{"formula": "AgGaO2", "sg": "Pna21", "xc": "HSE06", "theoretical max. energy gap near E_F [eV]": 1.857, "theoretical occupied-unoccupied gap [eV]": 1.857, "measured": "band gap 2.1 eV (β)"}
{"formula": "Sc2S3", "sg": "Fddd", "case": "La substituting for Sc (site 2 of 2), 6.25% La", "xc": "LDA", "theoretical max. energy gap near E_F [eV]": 0.711, "theoretical occupied-unoccupied gap [eV]": 0.711, "measured": "undoped Sc2S3 (Fddd): band gap 2.53 eV (powder, diffuse reflection spectroscopy)"}
{"formula": "Ca2BN2F", "sg": "Pnma", "case": "Si substituting for B, 1 in 8", "xc": "r2SCAN+rVV10", "theoretical max. energy gap near E_F [eV]": 1.337, "theoretical occupied-unoccupied gap [eV]": 1.337}
{"formula": "ZnHgBe2S4", "sg": "Cm", "case": "Be_Zn^×, 32-atom supercell", "xc": "r2SCAN+D4", "theoretical max. energy gap near E_F [eV]": 2.228, "theoretical occupied-unoccupied gap [eV]": 2.228}
{"formula": "InGa6As7", "sg": "I-4m2", "case": "Sb substituting for As (site 4 of 4), 1 in 35", "xc": "DD-RSH-CAM", "theoretical max. energy gap near E_F [eV]": 1.112, "theoretical occupied-unoccupied gap [eV]": 1.112}
{"formula": "thortveitite-type In2Ge2O7", "sg": "C2/m", "case": "Si substituting for Ge, 1 in 6", "xc": "vdW-DF3-opt2", "theoretical max. energy gap near E_F [eV]": 2.039, "theoretical occupied-unoccupied gap [eV]": 2.039, "measured": "undoped In2Ge2O7 (C2/m): band gap 4.43 eV"}
{"formula": "Al2Mg2Se3Te2", "sg": "P-3m1", "case": "V_Se^× (4-fold site), 36-atom supercell", "xc": "PBE0", "theoretical max. energy gap near E_F [eV]": 2.824, "theoretical occupied-unoccupied gap [eV]": 2.824}
{"formula": "BiS2", "sg": "C2/m", "xc": "GW (G₀W₀@PBEsol)", "theoretical max. energy gap near E_F [eV]": 1.402, "theoretical occupied-unoccupied gap [eV]": 1.402, "measured": "band gap 1.1 eV (monoclinic high-pressure phase, powder, UV-Vis-NIR spectroscopy)"}